First-principles data

Calculations on Sn6Cu5Au in P-3m1, no. 164 with SevenNet-l3i5 (machine-learned potential) (remark: without LO-TO splitting) yield a top zone-centre optical mode of 196 cm⁻¹.
With DFT (PBEsol), we obtain for Sr2HfRuO6 in I4/m (+1.6% uniaxial strain along [100]) a computed bandgap energy of 0.00 eV.
Calculations on ScTiBi2O6 in Amm2, no. 38 with AM05 yield a density of states within about 0.2 eV of the Fermi energy of 0.296 states/eV per atom.
With SCAN, we obtain for Pb4SSe3 in I4/mmm, no. 139 (remark: doubtful: it includes the strain energy of another functional's geometry) a relative energy vs. P4/mmm ordering of 0.002 meV per atom.
With PET-OMat-S (machine-learned potential), we obtain for TlMo3N in Pm-3m, no. 221 a K_0 of 222 GPa.
With MACE-MPA-0 (machine-learned potential), we obtain for CoAuAl3 in P3m1 (+2% uniaxial strain along [0001]) an energy relative to the unstrained structure of 3.754 meV per atom and an axial stress under uniaxial loading (tensile positive) of 3.791 GPa.
Calculations on a 2D sheet of indium monoselenide (InSe) (-1.6% uniaxial strain in its plane, at right angles to a shortest lattice vector) with SevenNet-0 (machine-learned potential) yield an energy relative to the unstrained structure of 0.969 meV per atom and a uniaxial membrane stress (negative in compression) of -0.540 N/m.
Calculations on 2H-copper indium oxide in P63/mmc, no. 194 (-3% biaxial strain in the (0001) plane, other dimensions held) with DFT (PBEsol) yield a lowest ω_opt(Γ) (< 0 if imaginary) of 26.17 cm⁻¹.
With DFT (PBE), we obtain for HfPtSi in F-43m (-1% biaxial strain in the (110) plane) an energy relative to the unstrained structure of 3.351 meV per atom and a mean biaxial stress (tension positive) of -2.853 GPa.
With DFT (r2SCAN), we obtain for W2GeSiO8 in I-4 (remark: doubtful: the result may have an error that comes from the set-up or the analysis) a mean radius of the first coordination shell around the tungsten site of 2.052 Å.
With DFT (LDA), we obtain for Al3NP2 in P3m1 a K_0 of 105 GPa.
Calculations on NbFeSe4 in P-6m2, no. 187 with rev-vdW-DF2 yield a formation energy from the elements of -0.55 eV atom⁻¹.
With PBE+D3(BJ), we obtain for TaZr2HfSe8 in C2/m, no. 12 (+1.2% shear strain between [001] and [010]) (remark: doubtful) a density of states within about 0.4 eV of the Fermi energy of 0.283 states/eV per atom.
Calculations on AuAgO8Br2 in R3m (at 3 GPa) with PBE+D3(BJ) yield a V/N of 17.7 Å^3/atom.
Calculations on Hf2PbSnO6 in Amm2, no. 38 (+2% biaxial strain in the (010) plane) with DFT (LDA) yield a V/N of 14.0 Å^3/atom.
Calculations on IrRh2Al3 in Cmmm with PET-OMAD-S (machine-learned potential) yield a K_0 of 203 GPa.
Calculations on Fe4Sr4O11 in Cmmm, no. 65 (-3% uniaxial strain along [001], other dimensions held) with DFT (r2SCAN) yield a density of states within about 0.4 eV of the Fermi energy of 0.196 states/eV per atom, a spin polarization ratio near the Fermi energy of -40.66 %, a highest spin magnetic moment among all atomic sites of 3.795 μ_B, an energy relative to the unstrained structure of 11.25 meV per atom and an axial stress under uniaxial loading (tensile positive) of -9.804 GPa. Experimentally, unstrained Fe4Sr4O11 (Cmmm) has an ordered moment of 3.55 μB (for Fe, the largest, as the other Fe site stays paramagnetic).
Calculations on CrTeO6 in Pmn21, no. 31 (on the lattice of MoTeO6) with DFT (PBE) (remark: doubtful) yield a density of states within about 0.4 eV of the Fermi energy of 0.339 states/eV per atom.
Calculations on B2 ZnTi in Pm-3m, no. 221 with SevenNet-l3i5 (machine-learned potential) (remark: without LO-TO splitting) yield a top zone-centre optical mode of 223 cm⁻¹.
With DFT (PBEsol), we obtain for Ga5BAsSb5 in Pmm2 a V/N of 25.7 Å^3/atom.
Calculations on AlAsO4 in P3121 (+3% biaxial strain in the (0001) plane) with DFT (PBEsol) yield a computed bandgap energy of 3.89 eV.
With DFT (PBEsol), we obtain for Cd2HgS2Se in P3m1, no. 156 a V/N of 26.0 Å^3/atom.
With DFT (PBEsol), we obtain for manganese gallate (MnGa2O4) in Fd-3m, no. 227 (-3% uniaxial strain along [110]) an electron band mass of 0.27 m0.
Calculations on Ga2Zn3Pt3 in Pmm2, no. 25 with PET-OMat-S (machine-learned potential) yield a formation energy from the elements of -0.37 eV atom⁻¹.